DFT results

K1 O3 Zr1 (space group #12) was studied in r2SCAN, where its E_f equals -2.7 eV/atom.
Within MACE-MPA-0 (machine-learned potential), BaMgCoGa2 (space group P4/mmm) is found to have a bulk modulus B0 of 57 GPa.
Within PBEsol, In3Ga3P4As2 (space group C222) (1 + 1 superlattice) is found to have an E_f of -0.3 eV/atom.
Co2 In1 S2 (space group #139) was studied in vdW-DF2 (remark: doubtful: it includes the strain energy of another functional's geometry), where its E_f equals -0.2 eV/atom.
Cu2InAlS2TeSe (space group P1) (1 + 1 superlattice) was studied in optB88-vdW, where its computed band gap equals 0.6 eV.
Within HSE06, As1 S1 U1 (space group #129) (remark: doubtful: it includes the strain energy of another functional's geometry) is found to have an E_f of -1.5 eV/atom.
Within PBEsol, Ir5 Pd5 Ta2 (space group #10) (superlattice, 1/1 stacking) is found to have a V/N of 15 A^3/atom.
Within r2SCAN, ordered Ba₀.₅Ca₀.₅Ag₂ (space group #47) (superlattice, 1/1 stacking) is found to have a mean Ca–neighbor distance (12 nearest neighbors) of 3.394 Å.
Ir6 Nb1 W1 (space group #187) (superlattice, 1/1 stacking) was studied in HSE06, where its density of electronic states g(E) within roughly 0.4 eV on either side of the Fermi level equals 0.362 states/eV per atom.
Within HSE06, A15 Nb₃Te is found to have a V/N of 18 A^3/atom.
Within MACE-MPA-0 (machine-learned potential), Al1 Re2 V2 W1 (space group #44) (superlattice, 1/1 stacking) is found to have a bulk modulus B0 of 261 GPa.
NaCl-type indium monoselenide was studied in SG4, where its density of electronic states g(E) within roughly 0.4 eV on either side of the Fermi level equals 0.449 states/eV per atom.
In experiments on Ni1 Ti2 (Fd-3m), the volume is 15.11 Å³/atom (diffraction). Ni1 Ti2 (space group #139) was studied in r2SCAN, where its V/N equals 14 A^3/atom.
Within r2SCAN, Ca1 Cs1 Mg1 Rb1 Sb2 (space group #25) (superlattice, 1/1 stacking) is found to have a modulus of rigidity (Hill average) of 10.56 GPa, a Young's modulus (Voigt–Reuss–Hill average) of 26.91 GPa, a polycrystalline Poisson's ratio ν (Hill average) of 0.274, a polycrystalline P-wave velocity of 3.013 km s⁻¹, a vt (polycrystal) of 1.682 km s⁻¹ and a ΘD (elastic) of 164.4 K.
Within ωB97X, PbMgSnTe3 (space group P3m1) is found to have a computed band gap of 4.1 eV.
Ag2 Cu1 Ni1 (space group #65) (superlattice, 1/1 stacking) was studied in r2SCAN (remark: doubtful: it includes the strain energy of another functional's geometry), where its E_f equals 0.2 eV/atom.
Co4 Mo1 Pt1 (space group #216) was studied in PET-OMat-S (machine-learned potential), where its E_f equals 0.0 eV/atom.
Within PET-OMat-S (machine-learned potential), ordered Mo₀.₅W₀.₅Fe₃ (space group #38) (superlattice, 1/1 stacking) is found to have a modulus of rigidity (Hill average) of 71.75 GPa, a Young's modulus (Voigt–Reuss–Hill average) of 190.4 GPa, a maximum zone-centre vibrational frequency of the computational cell of 275.9 cm^-1, a polycrystalline Poisson's ratio ν (Hill average) of 0.327, a polycrystalline P-wave velocity of 5.215 km s⁻¹ and a vt (polycrystal) of 2.644 km s⁻¹.
Au1 Cd1 Sc1 (space group #123) was studied in PBEsol, where its density of electronic states g(E) within roughly 0.4 eV on either side of the Fermi level equals 0.531 states/eV per atom.
Ag1 As2 In3 Se2 (space group #115) was studied in SOGGA, where its V/N equals 27 A^3/atom.
ordered Mo₀.₅W₀.₅O₃ (space group #143) (superlattice, 2/2 stacking) was studied in LDA, where its V/N equals 11 A^3/atom.
Within WC, Rh1 Sb1 Ta6 (space group #200) (superlattice, 1/1 stacking) (remark: doubtful: it includes the strain energy of another functional's geometry) is found to have an E_f of -0.1 eV/atom.
Within HSE06, ordered ZnSi₀.₅Ge₀.₅P₂ (space group #6) (superlattice, 1/1 stacking) is found to have a computed band gap of 0.0 eV.
B2 NdCd was studied in r2SCAN (remark: doubtful: the cells may be in different spin or electronic states, so their differences needn't come from the stated change), where its V/N equals 30 A^3/atom.